formula & symmetry & case & method & remark & result & measured \\
\hline
Ni2GeSi & Pmn21 & - & PET-OMat-S (machine-learned potential) & - & Hill shear modulus 57.10 GPa; Hill Young's modulus E$_H$ 151.8 GPa & - \\
orthorhombic Na$_2$ZnSiO$_4$ & C222$_1$ & - & MACE-MPA-0 (machine-learned potential) & - & Hill shear modulus 25.79 GPa; Hill Young's modulus E$_H$ 68.83 GPa; Poisson's ratio (Hill) 0.334; longitudinal wave speed c$_L$ in a polycrystal 5.722 km/s; polycrystalline transverse sound velocity 2.854 km/s; Θ$_D$ (elastic) 402.0 K & - \\
tetragonal ordered Ge$_{0.25}$Si$_{0.75}$ & P$\bar{4}$m2 & - & DFT (r2SCAN) & - & Hill shear modulus 66.18 GPa; Hill Young's modulus E$_H$ 159.8 GPa; elastic modulus C$_{11}$ 187.4 GPa; elastic modulus C$_{12}$ 28.61 GPa; elastic modulus C$_{13}$ 56.91 GPa & - \\
La2RuAlO6 & P4/mmm & - & PET-OMat-S (machine-learned potential) & - & Hill shear modulus 59.49 GPa; Hill Young's modulus E$_H$ 161.2 GPa; elastic modulus C$_{11}$ 314.4 GPa; elastic modulus C$_{12}$ 157.8 GPa; elastic modulus C$_{13}$ 91.23 GPa; elastic modulus C$_{33}$ 361.0 GPa & - \\
orthorhombic ordered AlP$_{0.75}$As$_{0.25}$ & Amm2 & - & GFN1-xTB (tight binding) & - & Hill shear modulus 36.03 GPa; Hill Young's modulus E$_H$ 92.15 GPa; Poisson's ratio (Hill) 0.279; estimated Vickers hardness (empirical correlation) 5.440 GPa; longitudinal wave speed c$_L$ in a polycrystal 6.633 km/s; polycrystalline transverse sound velocity 3.673 km/s & - \\
orthorhombic ZrGe$_3$O$_8$ & Cmmm & - & MACE-MPA-0 (machine-learned potential) & - & Hill shear modulus 104.0 GPa; Hill Young's modulus E$_H$ 262.5 GPa; Poisson's ratio (Hill) 0.262; longitudinal wave speed c$_L$ in a polycrystal 7.518 km/s; polycrystalline transverse sound velocity 4.268 km/s; Θ$_D$ (elastic) 643.2 K & - \\
CuCo2Ni & P3m1 & - & PET-OMat-S (machine-learned potential) & - & Hill shear modulus 78.46 GPa; Hill Young's modulus E$_H$ 204.7 GPa; elastic modulus C$_{11}$ 298.4 GPa; elastic modulus C$_{12}$ 133.5 GPa; elastic modulus C$_{13}$ 96.23 GPa; elastic modulus C$_{33}$ 324.0 GPa & - \\
Cu3Au-type Pt$_3$Pb & - & on the lattice of Pt3Sn & SevenNet-l3i5 (machine-learned potential) & - & Hill shear modulus 54.39 GPa; Hill Young's modulus E$_H$ 151.5 GPa; elastic modulus C$_{11}$ 295.8 GPa; elastic modulus C$_{12}$ 205.4 GPa; elastic modulus C$_{44}$ 61.56 GPa; Poisson's ratio (Hill) 0.393 & - \\
AlGaSbAs & Cm & - & PET-OMat-S (machine-learned potential) & - & Hill shear modulus 32.13 GPa; Hill Young's modulus E$_H$ 80.29 GPa; Poisson's ratio (Hill) 0.249; estimated Vickers hardness (empirical correlation) 4.851 GPa; longitudinal wave speed c$_L$ in a polycrystal 4.609 km/s; polycrystalline transverse sound velocity 2.663 km/s & - \\
In6GaAlN8 & P3m1 & - & PET-OMat-S (machine-learned potential) & - & Hill shear modulus 63.83 GPa; Hill Young's modulus E$_H$ 164.9 GPa; elastic modulus C$_{11}$ 221.9 GPa; elastic modulus C$_{12}$ 98.30 GPa; elastic modulus C$_{13}$ 76.63 GPa; elastic modulus C$_{33}$ 241.3 GPa & - \\
Cd2SeTe & R3m & - & DFT (PBE) & - & Hill shear modulus 13.75 GPa; Hill Young's modulus E$_H$ 36.95 GPa; total energy with respect to the P3m1 structure -2.02 meV atom⁻¹ & - \\
rhombohedral ordered AlP$_{0.5}$As$_{0.5}$ & R3m & - & PET-MAD-S 1.6 (machine-learned potential) & - & Hill shear modulus 43.33 GPa; Hill Young's modulus E$_H$ 108.5 GPa; elastic modulus C$_{11}$ 139.0 GPa; elastic modulus C$_{12}$ 44.15 GPa; elastic modulus C$_{13}$ 34.95 GPa; elastic modulus C$_{33}$ 149.5 GPa & - \\
monoclinic In$_3$PAsN & Pm & - & MACE-MPA-0 (machine-learned potential) & - & Hill shear modulus 26.78 GPa; Hill Young's modulus E$_H$ 71.48 GPa; Poisson's ratio (Hill) 0.334; estimated Vickers hardness (empirical correlation) 4.044 GPa; longitudinal wave speed c$_L$ in a polycrystal 4.415 km/s; polycrystalline transverse sound velocity 2.202 km/s & - \\
anti-NiAs-type NbN & - & - & PET-OMAD-S (machine-learned potential) & - & Hill shear modulus 171.6 GPa; Hill Young's modulus E$_H$ 430.9 GPa; elastic modulus C$_{11}$ 504.8 GPa; elastic modulus C$_{12}$ 194.7 GPa; elastic modulus C$_{13}$ 178.5 GPa; elastic modulus C$_{33}$ 534.9 GPa & NbN (hexagonal epsilon-NbN, P63/mmc): shear modulus = 200.5 GPa (ceramic, 300 K, ultrasonic interferometry); NbN (hexagonal): Young's modulus = 480 GPa \\
orthorhombic Hf$_3$WO$_8$ & Pmmm & - & MACE-MPA-0 (machine-learned potential) & - & Hill shear modulus 109.2 GPa; Hill Young's modulus E$_H$ 288.4 GPa; Poisson's ratio (Hill) 0.321; longitudinal wave speed c$_L$ in a polycrystal 6.188 km/s; polycrystalline transverse sound velocity 3.178 km/s; Θ$_D$ (elastic) 478.7 K & - \\
Sr2ZrTiO6 & Amm2 & - & MACE-MPA-0 (machine-learned potential) & - & Hill shear modulus 46.65 GPa; Hill Young's modulus E$_H$ 124.2 GPa; Poisson's ratio (Hill) 0.332; longitudinal wave speed c$_L$ in a polycrystal 6.126 km/s; polycrystalline transverse sound velocity 3.076 km/s; Θ$_D$ (elastic) 428.0 K & - \\
tetragonal PbCuPF & P4/mmm & - & PET-MAD-S 1.6 (machine-learned potential) & - & Hill shear modulus 28.84 GPa; Hill Young's modulus E$_H$ 75.18 GPa; elastic modulus C$_{11}$ 72.45 GPa; elastic modulus C$_{12}$ 38.85 GPa; elastic modulus C$_{13}$ 33.16 GPa; elastic modulus C$_{33}$ 307.6 GPa & - \\
tetragonal ZrGeTe & P4/nmm & - & MACE-MPA-0 (machine-learned potential) & doubtful: it relaxed to a cell whose proportions differ from the given one's by over 8% & Hill shear modulus 67.67 GPa; Hill Young's modulus E$_H$ 162.2 GPa; elastic modulus C$_{11}$ 173.7 GPa; elastic modulus C$_{12}$ 61.00 GPa; elastic modulus C$_{13}$ 54.07 GPa; elastic modulus C$_{33}$ 129.8 GPa & - \\
wurtzite InAs & - & - & PET-OMat-S (machine-learned potential) & - & Hill shear modulus 24.91 GPa; Hill Young's modulus E$_H$ 63.61 GPa; elastic modulus C$_{11}$ 82.55 GPa; elastic modulus C$_{12}$ 35.03 GPa; elastic modulus C$_{13}$ 23.41 GPa; elastic modulus C$_{33}$ 98.27 GPa & InAs (F-43m): shear modulus = 28 GPa, Young's modulus = 76 GPa (polycrystal) \\
Ti3CN2 & Cmcm & - & PET-OMat-S (machine-learned potential) & - & Hill shear modulus 180.6 GPa; Hill Young's modulus E$_H$ 437.3 GPa; frequency of the highest optical mode at Γ in the computed cell 635.6 cm^-1; energy difference ΔE with respect to the Cmmm ordered configuration -1.773 meV atom⁻¹; Poisson's ratio (Hill) 0.210; longitudinal wave speed c$_L$ in a polycrystal 9.746 km/s & - \\
orthorhombic SiC & Imm2 & - & GFN1-xTB (tight binding) & - & Hill shear modulus 102.2 GPa; Hill Young's modulus E$_H$ 259.4 GPa; Poisson's ratio (Hill) 0.269; longitudinal wave speed c$_L$ in a polycrystal 10.85 km/s; polycrystalline transverse sound velocity 6.104 km/s; Θ$_D$ (elastic) 880.0 K & SiC (3C, F-43m): Debye temperature = 1200 K; SiC (4H, P63mc): Young's modulus = 480 GPa (single crystal, 298 K, p-type layer, doubly-clamped beams, resonant beam frequency); SiC (phase not stated): longitudinal speed of sound = 11.94 km/s (ceramic, sintered, 3.16 g/cm3), transverse speed of sound = 7.6 km/s (macroscopically isotropic); SiC (α, P63mc): shear modulus = 197 GPa, Poisson's ratio = 0.19 (ceramic) \\
cubic W$_6$PtAl & Pm$\bar{3}$ & - & EAM (force field) & - & Hill shear modulus 126.1 GPa; Hill Young's modulus E$_H$ 329.2 GPa; elastic modulus C$_{11}$ 510.4 GPa; elastic modulus C$_{12}$ 167.8 GPa; elastic modulus C$_{44}$ 102.5 GPa; Poisson's ratio (Hill) 0.305 & - \\
tetragonal MoSiC$_2$ & P$\bar{4}$m2 & - & SevenNet-0 (machine-learned potential) & - & Hill shear modulus 36.66 GPa; Hill Young's modulus E$_H$ 103.2 GPa; elastic modulus C$_{11}$ 305.8 GPa; elastic modulus C$_{12}$ 98.23 GPa; elastic modulus C$_{13}$ 164.8 GPa; elastic modulus C$_{33}$ 222.6 GPa & - \\
KBiRu2O6 & P4/mmm & - & MACE-MPA-0 (machine-learned potential) & - & Hill shear modulus 56.91 GPa; Hill Young's modulus E$_H$ 152.7 GPa; elastic modulus C$_{11}$ 210.0 GPa; elastic modulus C$_{12}$ 102.8 GPa; elastic modulus C$_{13}$ 141.2 GPa; elastic modulus C$_{33}$ 300.9 GPa & - \\
cubic KMnH$_3$ & Pm$\bar{3}$m & on the lattice of RbMnH3 & SevenNet-0 (machine-learned potential) & - & Hill shear modulus 22.34 GPa; Hill Young's modulus E$_H$ 50.15 GPa; Poisson's ratio (Hill) 0.122; longitudinal wave speed c$_L$ in a polycrystal 4.522 km/s; polycrystalline transverse sound velocity 2.966 km/s; Θ$_D$ (elastic) 414.7 K & - \\
rhombohedral Zr$_4$HfCN$_4$ & R3m & - & MACE-MPA-0 (machine-learned potential) & - & Hill shear modulus 148.4 GPa; Hill Young's modulus E$_H$ 374.1 GPa; elastic modulus C$_{11}$ 452.0 GPa; elastic modulus C$_{12}$ 159.0 GPa; elastic modulus C$_{13}$ 172.3 GPa; elastic modulus C$_{33}$ 428.8 GPa & - \\
B1 ZrN & - & - & SevenNet-l3i5 (machine-learned potential) & - & Hill shear modulus 120.9 GPa; Hill Young's modulus E$_H$ 310.7 GPa; elastic modulus C$_{11}$ 467.1 GPa; elastic modulus C$_{12}$ 127.0 GPa; elastic modulus C$_{44}$ 95.99 GPa; Poisson's ratio (Hill) 0.285 & shear modulus = 157 GPa (cubic rocksalt), Young's modulus = 510 GPa (fcc), C11 = 471 GPa (295 K, neutron scattering), C12 = 88 GPa (295 K, neutron scattering), C44 = 138 GPa (rock salt), Poisson's ratio = 0.22 (sound velocity) \\
cubic CoZnAl & F$\bar{4}$3m & - & MACE-MPA-0 (machine-learned potential) & - & Hill shear modulus 23.84 GPa; Hill Young's modulus E$_H$ 66.66 GPa; elastic modulus C$_{11}$ 146.9 GPa; elastic modulus C$_{12}$ 90.47 GPa; elastic modulus C$_{44}$ 21.29 GPa; Poisson's ratio (Hill) 0.398 & - \\
trigonal Hf$_4$Al$_2$CO & P$\bar{3}$m1 & - & MACE-MPA-0 (machine-learned potential) & - & Hill shear modulus 75.53 GPa; Hill Young's modulus E$_H$ 191.8 GPa; elastic modulus C$_{11}$ 223.7 GPa; elastic modulus C$_{12}$ 84.01 GPa; elastic modulus C$_{13}$ 105.0 GPa; elastic modulus C$_{33}$ 215.4 GPa & - \\
orthorhombic NbSnO$_4$ & Cmmm & - & SevenNet-0 (machine-learned potential) & - & Hill shear modulus 66.56 GPa; Hill Young's modulus E$_H$ 178.0 GPa & - \\
orthorhombic Nb2TiMoO8 & Pmmm, orthorhombic & - & PET-OMat-S (machine-learned potential) & doubtful: it relaxed to a cell whose proportions differ from the given one's by over 8% & Hill shear modulus 73.87 GPa; Hill Young's modulus E$_H$ 197.6 GPa & - \\
Hg3SSe2 & I-4m2 & on the lattice of Cd3SSe2 & DFT (PBE) & - & Hill shear modulus 12.92 GPa; Hill Young's modulus E$_H$ 35.84 GPa; elastic modulus C$_{11}$ 76.38 GPa; elastic modulus C$_{12}$ 34.71 GPa; elastic modulus C$_{13}$ 48.51 GPa; elastic modulus C$_{33}$ 61.72 GPa & - \\